Simulation summary

As measured, CuInSe2 (I-42d) has a = 5.782 Å (chalcopyrite). DFT (PBEsol) predicts that chalcopyrite CuInSe2 (I-42d) has an a of 5.763 Å and a lattice parameter c of 11.596 Å.

Measurements on Tl2TeBr6 (P4/mnc) find a = 7.468, c = 10.682 Å (diffraction). BLYP gives Tl2TeBr6 (P4/mnc, #128) (remark: it relaxed far from the starting structure) an a of 8.037 Å and a lattice parameter c of 11.544 Å.

In the lab, SmCrO3 (Pnma) shows a = 3.812 Å (perovskite, cubic or pseudocubic cell, on the paper's own axes). rev-vdW-DF2 gives samarium orthochromite (Pnma, #62) an a of 5.537 Å, a lattice parameter b of 7.629 Å and a lattice parameter c of 5.331 Å.

In experiments on Sr2SnS3F2 (Pnma), a = 5.936, b = 18.842, c = 5.949 Å (diffraction, on the paper's own axes). r2SCAN meta-GGA gives Sr2SnS3F2 (Pnma, #62) an a of 5.965 Å and a lattice parameter b of 18.905 Å.